Calculated properties

Calculations on Ge2TeCl2 (P-3m1, No. 164) with HSE06 yield a computed minimum direct band gap of 2.29 eV.
With HSE06, we obtain for ThLi2F6 (Fm-3m, No. 225) a computed minimum direct band gap of 7.64 eV and a crystallographic density Dx of 6.24 g cm⁻³.
With r2SCAN+rVV10, we obtain for Rb2Ag2SeS (Amm2) a computed minimum direct band gap of 2.60 eV.
With HSE06, we obtain for CuLaTeSe (P3m1, No. 156) a computed minimum direct band gap of 2.44 eV.
Calculations on TiO2 (Cmmm, No. 65) with r²SCAN yield a computed minimum direct band gap of 0.83 eV. Experiment gives TiO2 (anatase, I41/amd) a smallest direct gap of 3.5 eV.
With HSE06, we obtain for WSCl4 (I4, No. 79) a computed minimum direct band gap of 3.04 eV.
With HSE06, we obtain for SrB4O7 (Pmn21, No. 31) a computed minimum direct band gap of 9.59 eV.
Calculations on YKO2 (R-3m, No. 166) with HSE06 yield a computed minimum direct band gap of 5.81 eV.
Calculations on Ba2H3I (P-3m1, No. 164) with HSE06 yield a computed minimum direct band gap of 3.55 eV.
Calculations on Tl3VSe4 (I-43m) with HSE06 yield a computed minimum direct band gap of 2.30 eV.
With HSE06, we obtain for TlSbSe2 (R3m, No. 160) a computed minimum direct band gap of 0.36 eV. As measured, TlSbSe2 (monoclinic, P21) has a band gap of 0.82 eV (single crystal).
With r2SCAN+D4, we obtain for Nb2HgO6 (C2/m, No. 12) a computed minimum direct band gap of 3.10 eV.
With HSE06, we obtain for ilmenite NaSbO3 a computed minimum direct band gap of 4.93 eV, a crystallographic density Dx of 4.90 g cm⁻³ and an energy relative to the most stable decomposition products of -102 meV atom⁻¹. Measurements on it find a band gap of 3.6 eV (ilmenite) and a density of 4.8 g/cm³ (powder, commercial grade, about 95% pure).
Calculations on Th2PON (P3m1, No. 156) with HSE06 yield a computed minimum direct band gap of 2.18 eV and a crystallographic density Dx of 9.13 g cm⁻³.
Calculations on AlRuNaH6 (F-43m, No. 216) with r²SCAN yield a computed minimum direct band gap of 3.28 eV.
Calculations on Ag2AlBS4 (Pc) with HSE06 yield a computed minimum direct band gap of 3.49 eV.
With HSE06, we obtain for AlGePo (R-3m, No. 166) a computed minimum direct band gap of 0.62 eV.
With rev-vdW-DF2, we obtain for PbGe2Br3Cl3 (P31m, No. 157) a computed minimum direct band gap of 2.08 eV.
Calculations on CdSeO3 (R-3, No. 148) with HSE06 yield a computed minimum direct band gap of 4.38 eV.
Calculations on K2(NH2)Br (Cmm2) with r²SCAN yield a computed minimum direct band gap of 2.78 eV.
Calculations on ScCa2AsO6 (R-3, No. 148) with HSE06 yield a computed minimum direct band gap of 5.52 eV.
With HSE06, we obtain for PdCsCl3 (Ibam, No. 72) a computed minimum direct band gap of 3.07 eV.
With HSE06, we obtain for α-GeS a computed minimum direct band gap of 1.70 eV and a crystallographic density Dx of 3.97 g cm⁻³. Experimentally, GeS (Pnma) has a smallest direct gap of 1.7 eV (single crystal, 20 K, photoreflectance) and a density of 4.2 g/cm³ (orthorhombic, B16 type).
Calculations on α-quartz GeO2 with HSE06 yield a computed minimum direct band gap of 5.53 eV. Experiment gives it a band gap of 6.6 eV (hexagonal, quartz type).